{"formula": "LaScO3", "sg": "R3c", "case": "on the lattice of YScO3", "xc": "PBEsol", "remark": "doubtful", "hole mass (harmonic mean over directions) [m_e]": 1.633}
{"formula": "Sn₂ZrPb₃O₉", "sg": "P-3m1, #164", "xc": "MACE-MPA-0 (machine-learned potential)", "lowest optical phonon at the zone centre (negative if imaginary) [cm⁻¹]": -130.6}
{"formula": "HfZr₃S₈", "sg": "P-4m2, #115", "xc": "HSE06@PBE", "calculated smallest direct gap [eV]": 1.884}
{"formula": "Tl₂Cs₂Br₃Cl₃", "sg": "Fmm2, #42", "case": "uniaxial [010] strain of -0.8%", "xc": "r2SCAN", "volume [Å³ per atom]": 37.2}
{"formula": "rock-salt MnO", "xc": "PBEsol", "remark": "not the ground state", "mean Fermi velocity [10⁵ m/s]": 4.401, "spin polarisation near the Fermi level [%]": 29.55, "largest spin moment on one atom [μB]": 4.119, "measured": "ordered moment = 4.79 μB (for Mn)"}
{"formula": "Ni₃PtGeSi₃", "sg": "Pm, #6", "case": "uniaxial [001] strain of -3%", "xc": "PBE", "longest distance from Ge to its first shell of neighbours [Å]": 2.509, "mean transverse strain [%]": 1.012}
{"formula": "SnTi₂Pb₃O₉", "sg": "Cm, #8", "case": "uniaxial [001] strain of -2%", "xc": "PBE", "energy relative to the unstrained cell [meV/atom]": 1.759, "uniaxial stress, positive in tension [GPa]": -1.688}
{"formula": "CoPtB₂", "sg": "P2₁/m, #11", "case": "using the FeCoB₂ cell parameters", "xc": "PBE", "density of states within about 0.2 eV of the Fermi level [states/eV per atom]": 0.509}
{"formula": "ZnGaScO₄", "sg": "R3m, #160", "xc": "PET-OMat-S (machine-learned potential)", "volume [Å³ per atom]": 11.7}
{"formula": "Ta₂O₅", "sg": "Pbam, #55", "case": "-1.2% (010) biaxial strain", "xc": "PBE", "volume [Å³ per atom]": 17.3, "measured": "unstrained Ta2O5 (Pmmm): volume = 12.73 Å³/atom (diffraction)"}
{"formula": "cubic Laves phase Zn₂Mg", "case": "relaxed from the R32 structure", "xc": "r2SCAN", "remark": "doubtful", "energy relative to the P63/mmc structure [meV/atom]": 0.46}
{"formula": "ScPb₂SbO₆", "sg": "Amm2, #38", "xc": "LDA+U", "volume [Å³ per atom]": 13.1}